* trigonal SrBiSbO6 (space group P312), (11-20) surface plane, 8.2 Å thick film: HSE06@PBE electron affinity χ 5.65 eV
* WMoSe4 (space group P-6m2), neutral Se vacancy (next to 3 W), under +0.75% of biaxial strain in the (0001) plane, 24-atom cell, from the pure elements: r2SCAN+rVV10 (remark: doubtful: it includes the strain energy of another functional's geometry) formation enthalpy 3.24 eV
* monoclinic Ta2O2F3 (space group C2/c), neutral missing fluorine atom (v_{F}) (site 1 of 2), periodic cell with 28 atoms: PBE mean radial displacement of the defect's first coordination shell (positive outward) 0.021 Å, maximum atomic displacement in the host lattice 0.076 Å
* cubic Tl3VSe4 (space group I-43m), arsenic-on-selenium substitution (As_{Se}), on 1 of 16 sublattice sites: LDA total magnetization of the cell 0.998 μB, max. atomic spin moment ms 0.353 μB
* Sn3Ge4C3 (space group Cm): LDA average DOS within approximately ±0.4 eV of the Fermi level 0.154 states/eV per atom
* bcc Mo, (111) surface plane, 6.3 Å thick film: BLYP vacuum work function 3.25 eV; vs experimental value: work function 4.37 eV (single crystal, (111) face, recommended from several methods)
* In2Ga2As3Sb (space group Cm): PET-OMAD-S (machine-learned potential) B0 53 GPa
* orthorhombic Ag3Sb (space group Pmmn): PBEsol length of lattice vector a 4.812 Å, unit-cell edge length b 5.901 Å, lattice parameter c 5.247 Å; vs experimental value: a = 4.85, b = 5.99, c = 5.24 Å (diffraction, on the paper's own axes)
* rhombohedral MgSnSTe (space group R3m), (11-20) surface plane, 10.1 Å thick film: LDA valence band maximum below the vacuum level 4.69 eV
* orthorhombic Nb2WO8 (space group Cmmm): PBE D_calc 6.205 g/cc, mean nearest-neighbour (NN) spacing 1.919 Å, length of lattice vector a 6.697 Å, unit-cell edge length b 10.37 Å, lattice parameter c 3.836 Å, average distance between W and its 6 nearest neighbours 1.924 Å
* tetragonal GaAlP2 (space group P-4m2): PW91 electron band mass 0.33 m_0
* orthorhombic MnCoB2 (space group Pmn21): SevenNet-l3i5 (machine-learned potential) minimum optical phonon frequency ω_min at the Γ point (imaginary modes negative) 173.4 cm-1
* Li2CuO2 (space group C2/m), Au substituting for Cu, 1 in 5: PBEsol (remark: doubtful) average DOS within approximately ±0.4 eV of the Fermi level 0.375 states/eV per atom
* orthorhombic Al2Cu (space group Immm), (001) surface plane, 12.4 Å thick film: PBE average DOS within approximately ±0.2 eV of the Fermi level 0.313 states/eV per atom
* BaIn4 (space group I4/mmm), neutral In interstitial, 25-atom cell, Ba-rich: r2SCAN (remark: doubtful: it includes the strain energy of another functional's geometry) formation enthalpy 3.65 eV
* Sc3Ga2N5 (space group I4/mmm), (110) surface, 4.4 Å film: PBE electron affinity χ 3.07 eV
* Pb3Bi2Sb4Te12, two-dimensional (2D) nanosheet: PBE (remark: doubtful: it includes the strain energy of another functional's geometry) mixing energy relative to isostructural PbBi2Te4 and PbSb2Te4 sheets -0.562 meV/atom
* hexagonal Mn3Pt (space group P63/mmc), (0001) surface plane, 6.0 Å thick film: PBEsol (remark: doubtful) vacuum work function 5.33 eV
* rhombohedral Hf6ZrC7 (space group R-3m): PBE average DOS within approximately ±0.4 eV of the Fermi level 0.151 states/eV per atom
* trigonal SnSi5 (space group P3m1), (11-20) surface plane, slab thickness 7.9 Å, H-passivated: MACE-MPA-0 (machine-learned potential) E_surf with the bulk solid and H2 molecules as reference states 0.033 J/m2
* orthorhombic MgScB4 (space group Pmmm), neutral native boron interstitial (B_{i}), 24-atom supercell, elemental reference states: PBE (remark: doubtful: it includes the strain energy of another functional's geometry) formation enthalpy 3.67 eV
* RuTi, slab model of the (110) surface, ≈9-Å-thick layer: LDA average DOS within approximately ±0.2 eV of the Fermi level 0.726 states/eV per atom
* W4GaS8 (space group F-43m), (001) surface, 9.8 Å film: PW91 vacuum work function 4.67 eV
* PdPt2Ni12 (space group C2/m): MACE-MPA-0 (machine-learned potential) E_f 0.04 eV per atom